According to DFT-PBEsol, HfTiWC2 (R3m) has a V/N of 12.3 Å³/atom. According to PET-MAD-S 1.6 (machine-learned potential), LaBi2O4Cl (P4/mmm) has a V/N of 17.9 Å³/atom. At the DFT-PBEsol level, CaZn5 (P6/mmm) shows a ρλ along the c-axis of 10.65 10⁻¹⁶ Ω m². According to PBE+D3(BJ), SrH2 (Fm-3m) has an orientationally averaged effective hole mass (harmonic average) of 0.335 m_0. According to DFT-r2SCAN, LaRh2Si2 (I4/mmm) has a density of states within about 0.2 eV of the Fermi energy of 0.476 states/eV per atom, a Drude plasma energy ħω_p averaged over directions of 4.099 eV, a free-carrier plasma energy in the ab plane of 3.449 eV, an ωp ∥ c of 5.159 eV, a direction-averaged resistivity scaling figure of merit (ρ0λ) of 15.51 10⁻¹⁶ Ω m² and an in-plane ρλ product of 19.51 10⁻¹⁶ Ω m². At the DFT-PBEsol level, wurtzite ZnO (P6_3mc) (external pressure of 4 GPa) shows a computed Eg of 0.76 eV. When ZnO (P63mc) at ambient pressure is measured, the band gap is 3.2 eV (300 K). According to DFT-PBEsol, Ga3AlAs4 (R3m) has an orientationally averaged effective hole mass (harmonic average) of 0.101 m_0, a Hill shear modulus of 42.15 GPa, a modulus of elasticity (Hill average) of 105.4 GPa, a Poisson's ratio (Voigt–Reuss–Hill average) of 0.250 and a calculated Vickers hardness (empirical relation) of 6.365 GPa. According to GW (G0W0 from PBE), cubic AlAs (uniaxial strain ε = -2% along [111]) has a computed Eg of 1.89 eV. Experiment gives unstrained AlAs (F-43m) a band gap of 2.2 eV (298 K). According to DFT-PBEsol, rock-salt NbC (Fm-3m) (external pressure of 4 GPa) (remark: without LO-TO splitting) has an ω_max(Γ) of 555 cm⁻¹. Measurements on NbC (Fm-3m) at ambient pressure find a zone-centre TO phonon of 17 THz (zone-centre optical mode, TO and LO not distinguished). At the DFT (LDA) level, Nb2ZrC3 (P-3m1) (in the Hf2ZrC3 lattice) shows a density of states within about 0.2 eV of the Fermi energy of 0.327 states/eV per atom. At the DFT-r2SCAN level, Ti2CN (P4/mmm) shows a density of states within about 0.4 eV of the Fermi energy of 0.290 states/eV per atom. According to MS2, SrIr2 (Fd-3m) has a V/N of 18.7 Å³/atom. At the DFT-PBEsol level, TaHf2N3 (P-6m2) (in the TaNb2N3 lattice) shows a ρph(300 K) in the ab plane of 21.46 μΩ·cm, a phonon contribution to the c-axis resistivity at 300 K of 39.60 μΩ·cm, an electron-phonon mass enhancement parameter λ of 0.504 and an electron mean free path λ (300 K) of 4.520 nm. At the DFT-PBE level, rock-salt ZrN (Fm-3m) shows a V/N of 12.1 Å³/atom. In experiments on ZrN (Fm-3m), the volume is 11.99 Å³/atom (diffraction). At the HSEsol level, BaFCl (P4/nmm) (in the SrFCl lattice) shows a computed minimum vertical band gap of 6.184 eV. According to DFT-r2SCAN, HfSiC2 (R3m) (-1.2% biaxial strain in the (0001) plane) (remark: doubtful) has an orientationally averaged effective hole mass (harmonic average) of 1.246 m_0. According to DFT-PBEsol, face-centered cubic Al (uniaxial strain ε = -0.5% along [110]) has an electron-phonon mass enhancement parameter λ of 0.404 and an electron mean free path λ (300 K) of 23.27 nm. Experimentally, unstrained Al (Fm-3m) has an electron–phonon coupling constant of 0.38 (by McMillan's formula). According to DFT-PBEsol, hcp Ti ((0001)-plane biaxial strain: -3.6%) has a V/N of 16.0 Å³/atom. As measured, unstrained Ti (P63/mmc) has a volume of 17.66 Å³/atom (diffraction). At the DFT-PBEsol level, LiNi3H4 (Pm-3m) shows a formation enthalpy of -0.24 eV/atom. According to DFT-PBEsol, RhAl3 (P-6m2) has a V/N of 15.1 Å³/atom. According to SevenNet-l3i5 (machine-learned potential), hexagonal CrSi2 has a V/N of 11.9 Å³/atom. Experiment gives it a volume of 12.02 Å³/atom (diffraction). At the DFT (LDA) level, MgAgAs-type LuNiSb shows a V/N of 19.0 Å³/atom. Experiment gives it a volume of 20.04 Å³/atom (diffraction). According to PBEsol on HSE06 bands with spin–orbit coupling, zinc-blende SiGe (F-43m) ((001)-plane biaxial strain: -1.5%) has an orientation-averaged electron mobility at 300 K of 1162 cm²/(V s), an average electron mobility in the strained plane at 300 K of 935.4 cm²/(V s), an electron mobility perpendicular to the strained plane at 300 K of 1616 cm²/(V s), a p-type carrier mobility at 300 K (orientational average) of 4497 cm²/(V s), a mean mobility of holes parallel to the strained plane at 300 K of 4911 cm²/(V s) and a p-type carrier mobility at 300 K, perpendicular to the plane of applied strain of 3669 cm²/(V s). According to DFT-HSE06, zinc-blende AlP (external pressure of 2 GPa) has a computed minimum vertical band gap of 4.444 eV. When AlP (zincblende, F-43m) at ambient pressure is measured, the smallest direct gap is 3.63 eV (4 K, optical).